Compound & Symmetry & System & Theory & Remark & Mean atomic volume [Å³ per atom] & experimental value \\
\hline
ordered MnSe$_{0.5}$Te$_{0.5}$ & R-3m & - & PBEsol & - & 20 & - \\
CuIn & Pm-3m & - & PBE & - & 18 & - \\
Cu & Fm-3m & - & CHGNet 0.3.0 (machine-learned potential) & - & 12 & volume 11.81 Å³/atom (diffraction) \\
ordered Ba$_{0.5}$Sr$_{0.5}$RuO$_3$ & Fm-3m & - & SevenNet-l3i5 (machine-learned potential) & - & 13 & - \\
GeVCSn & P3m1 & - & PBEsol & not the ground state & 18 & - \\
K$_2$La$_2$SiC$_3$O$_{12}$ & Pm & +1.5% biaxial strain in the (001) plane & PBEsol & - & 14 & - \\
epsilon-GaTe & P-6m2 & - & PBE+D4 & - & 30 & GaTe (C2/m): volume 29.94 Å³/atom (diffraction) \\
rock salt potassium iodide & - & -1% uniaxial strain along [110] & PET-MAD-S 1.6 (machine-learned potential) & - & 44 & unstrained KI (Fm-3m): volume 43.78 Å³/atom (diffraction) \\
epsilon-FeSi & P213 & -0.8% uniaxial strain along [111] & PBEsol & - & 11 & - \\
Hf$_2$W$_5$N$_7$ & C2/m & - & PBE & - & 12 & - \\
D023 hafnium trialuminide & - & +1.5% biaxial strain in the (100) plane & PET-MAD-S 1.6 (machine-learned potential) & - & 17 & - \\
Sr2HfGeO6 & Fm-3m & - & MACE-MPA-0 (machine-learned potential) & - & 13 & - \\
Zr$_2$Si$_3$C$_3$Sn$_2$ & R3m & - & LDA & - & 16 & - \\
ordered Hf$_{0.5}$Zr$_{0.25}$Ti$_{0.25}$Se$_2$ & P-3m1 & -2.4% biaxial strain in the (0001) plane & optB88-vdW & - & 24 & - \\
Ge3Si3N8 & P3 & +1% biaxial strain in the (11-20) plane & PBEsol & - & 12 & - \\
Fe$_5$Co$_2$PtNi$_2$ & P4mm & - & PET-OMat-S (machine-learned potential) & - & 12 & - \\
rhombohedral aluminium trifluoride & - & +1% biaxial strain in the (0001) plane & PBEsol & - & 11 & unstrained AlF3 (R-3c): volume 10.92 Å³/atom (diffraction) \\
MoRuN2 & P3m1 & at 10 GPa & CHGNet 0.3.0 (machine-learned potential) & doubtful: it relaxed to a cell whose proportions differ from the given one's by over 8% & 10 & - \\
wurtzite H$_4$NF & - & -0.5% biaxial strain in the (0001) plane & r²SCAN & - & 10 & unstrained H4NF (P63mc): volume 10.17 Å³/atom (diffraction) \\
CuGaCd & Pmmm & -1.5% biaxial strain in the (001) plane & PET-MAD-S 1.6 (machine-learned potential) & - & 18 & - \\
SrMgHfTiO$_6$ & Pmm2 & - & SevenNet-0+D3(BJ) (machine-learned potential) & - & 13 & - \\
PbHgS$_2$ & R-3m & - & PBEsol & - & 23 & - \\
Zr$_3$Mn$_2$Si$_3$ & Amm2 & - & PBE & - & 18 & - \\
Sc$_3$InAl$_2$N$_6$ & C2 & -3% uniaxial strain along [001] & PBEsol & - & 10 & - \\
Nb$_3$VSe$_6$ & P6$_3$22 & - & PET-OMat-S (machine-learned potential) & - & 20 & - \\
ordered Ge$_{0.5}$Si$_{0.5}$C & P3m1 & - & r²SCAN & - & 12 & - \\
hcp elemental lithium & P6$_3$/mmc & -1% uniaxial strain along [11-20] & optB88-vdW & - & 20 & unstrained Li (P63/mmc): volume 21.34 Å³/atom (78 K, diffraction) \\
ordered Ge$_{0.5}$Si$_{0.5}$O$_2$ & P2/c & +2% biaxial strain in the (001) plane & PET-OMAD-S (machine-learned potential) & - & 9 & - \\
BaSc$_2$ZrO$_6$ & P4/mmm & - & PBEsol & - & 13 & - \\
In$_2$GaN$_3$ & Pm & -1.2% uniaxial strain along [010] & PBEsol & - & 14 & - \\
K$_2$Hg$_3$Ge$_2$S$_8$ & C2 & -3% uniaxial strain along [100] & PBEsol & - & 26 & unstrained K2Hg3Ge2S8 (C2): volume 25.76 Å³/atom (293 K, diffraction) \\
SnSiGe2 & P2 & - & LDA & - & 19 & - \\